tetragonal BaCoNiAs2 (space group I-4m2) by PET-OMat-S (machine-learned potential) -> bulk modulus 64 GPa
monoclinic CoNiAl2 (space group P2_1) by EAM (force field) -> bulk modulus 176 GPa
SrBiSbO6 (space group P312) by PBEsol+D3(BJ) -> bulk modulus 88 GPa
Cu (space group Fm-3m) by GGA-PBEsol -> bulk modulus 165 GPa [experiment: bulk modulus = 140 GPa (293 K, soft)]
Si4C3Sn (space group P3m1) by PET-MAD-S 1.6 (machine-learned potential) -> bulk modulus 146 GPa
monoclinic ordered TiSi0.5Ge0.5 (space group C2/m) by MACE-MPA-0 (machine-learned potential) (remark: doubtful) -> bulk modulus 118 GPa
rhombohedral PbCdTe2 (space group R3m) by PBE+D3(BJ) -> bulk modulus 17 GPa
Mg3Sn (space group P63/mmc) by GGA-PBE -> bulk modulus 41 GPa
Fe2Pt8Co5Ni (space group I-42m) by SevenNet-l3i5 (machine-learned potential) -> bulk modulus 227 GPa
Zn6SeS2Te3 (space group P31m) by Stillinger-Weber (force field) -> bulk modulus 90 GPa
orthorhombic ordered Ta0.5Nb0.5As0.5P0.5 (space group Imm2) by PET-OMat-S (machine-learned potential) -> bulk modulus 181 GPa
monoclinic In3Ga2Al3PN7 (space group Cm) by PET-OMat-S (machine-learned potential) -> bulk modulus 131 GPa
SrCaTi2O6 (space group Fm-3m) by GGA-PBEsol -> bulk modulus 188 GPa
rocksalt ScN (space group Fm-3m) by DFT-LDA -> bulk modulus 220 GPa [experiment: bulk modulus = 221 GPa (powder, synchrotron XRD in a diamond anvil cell to 53.9 GPa)]
cubic InN by PBEsol+D3(BJ) -> bulk modulus 144 GPa [experiment: InN (wurtzite, P63mc): bulk modulus = 139 GPa (from measured elastic constants)]
monoclinic Eu3Zn6As4P2 (space group C2/m) by MACE-MPA-0 (machine-learned potential) -> bulk modulus 61 GPa
cubic ordered LiZn0.25Cd0.75As (space group P-43m) by GGA-PBE -> bulk modulus 46 GPa
trigonal ordered AlAs0.5Sb0.5 (space group P3m1) by GGA-PBEsol -> bulk modulus 61 GPa
rhombohedral InAlO3 (space group R3c) by SevenNet-l3i5 (machine-learned potential) -> bulk modulus 167 GPa
Pt4Ni3PdSi8 (space group Pm) by PET-OMat-S (machine-learned potential) -> bulk modulus 166 GPa
orthorhombic TiCoPtAl (space group Pmmm) by PET-OMat-S (machine-learned potential) (remark: doubtful: it relaxed to a cell whose proportions differ from the given one's by over 8%) -> bulk modulus 172 GPa
InGaPAs (space group Pm) by r²SCAN -> bulk modulus 70 GPa
cubic MoRu2Al (space group Fm-3m) by GGA-PBEsol -> bulk modulus 264 GPa
monoclinic Hf3Ti3O (space group Cm) by MACE-MPA-0 (machine-learned potential) -> bulk modulus 132 GPa
rhombohedral ordered GaP0.2As0.4Sb0.4 (space group R3m) by SevenNet-0 (machine-learned potential) -> bulk modulus 48 GPa
trigonal MgGeN2 (space group P3m1) by PET-MAD-S 1.6 (machine-learned potential) -> bulk modulus 137 GPa
tetragonal Li4BaP2 (space group I4_1/amd) by PET-MAD-S 1.6 (machine-learned potential) -> bulk modulus 29 GPa
Mg4Ni3 (space group C2/m) by MACE-MPA-0 (machine-learned potential) -> bulk modulus 68 GPa
trigonal ZnSiN2 (space group P3m1) by r²SCAN+D3(BJ)-ATM -> bulk modulus 192 GPa
cubic FePtNi6 (space group Fm-3m) by GGA-PBEsol -> bulk modulus 232 GPa
trigonal ordered Cd0.5Zn0.5S0.75Te0.25 (space group P3m1) by GGA-PBE -> bulk modulus 52 GPa
tetragonal RuIr (space group P4/mmm) by GGA-PBE -> bulk modulus 333 GPa